According to GGA-PBEsol, rutile-type ruthenium dioxide (external pressure of 3 GPa) has a theoretical band gap of 0.0 eV. Measurements on RuO2 (rutile, P42/mnm) at ambient pressure find a band gap of 0 eV (metallic, no gap).

According to GGA-PBEsol, Ag3 Cd2 Eu1 (Cmmm, No. 65) has a D_calc of 9.011 g/cm³, a mean nearest-neighbor separation of 2.888 angstrom, a lattice constant a of 5.718 angstrom, a b of 9.681 angstrom, a unit-cell parameter c of 4.663 angstrom and an average nearest-neighbor distance at the 8-coordinate Cd site of 2.848 angstrom.

At the PBE+U level, F2 Li1 Mn1 O1 (C2/c, No. 15) shows a highest spin moment of any atom of 3.940 Bohr magnetons.

According to GGA-PBEsol, Al1 In1 Te3 (P6_3/mmc, No. 194) (remark: without LO-TO splitting) has a highest-frequency Γ mode without LO–TO splitting of 305 cm-1.

According to LAK, Al1 As1 Ga1 P1 (Cm, No. 8) (+1.5% uniaxial strain parallel to [100]) has a hole effective mass (harmonic mean over directions) of 0.288 m_0.

According to WC, Cu3 Pd1 (Pm-3m, No. 221) (using the PdAu3 cell parameters) has a theoretical band gap of 0.0 eV. In experiments on unstrained Cu3 Pd1 (Fm-3m), the band gap is 0 eV (a metal, no gap).

According to PET-OMat-S+D3(BJ) (machine-learned potential), 1T-hafnium diselenide (external pressure of 4 GPa) has a cell volume per atom of 22 Å³/atom.

According to GGA-PBE, Al3 As1 P2 (P3m1, No. 156) (-1% uniaxial strain parallel to [0001]) has a cell volume per atom of 22 Å³/atom.

According to GGA-PBEsol, PdCo (R-3m) (-0.75% biaxial strain in the (0001) plane) (remark: not the ground state) has a strain perpendicular to the (0001) plane of 0.543 %.

According to HSE06@PBE, Al2 Ga1 In1 P4 (Cm, No. 8) ((001) in-plane biaxial strain of -1.5%) has a theoretical direct gap E_g,dir of 2.513 eV.

At the GGA-PBEsol level, TiVO4 (Pc) (-2.25% uniaxial strain along [010], other dimensions held) shows a magnetization M of 0.2 μB/atom.

According to GGA-PBE, Hf1 N2 Ru1 (P4/mmm, No. 123) has a theoretical band gap of 0.0 eV.

At the WC level, SrBi (Cmcm) shows a cell volume per atom of 36 Å³/atom.

According to DFT-LDA, L12 Ni3Fe ((001) in-plane biaxial strain of +1%) has a mean density of states in a window of roughly ±0.2 eV centred on E_F of 0.824 states/eV per atom, an average electron speed at the Fermi level of 2.682 10⁵ m/s, a spin polarisation of the electronic states near the Fermi level of -60.24 % and a highest spin moment of any atom of 2.766 Bohr magnetons. Experimentally, unstrained Ni3Fe (Pm-3m) has an ordered moment of 2.75 μB (for Fe, neutron diffraction).

At the rigid-ion Morse (force field) level, Ge3 O8 Si1 (P2, No. 3) ((001) in-plane biaxial strain of -1%) shows a strain energy per atom of 2.132 meV per atom and an average of the two in-plane principal stresses (tension taken as positive) of -3.866 GPa.

According to HSE06@PBE, Bi1 K2 Nb1 O6 (Fm-3m, No. 225) has a theoretical band gap of 1.8 eV.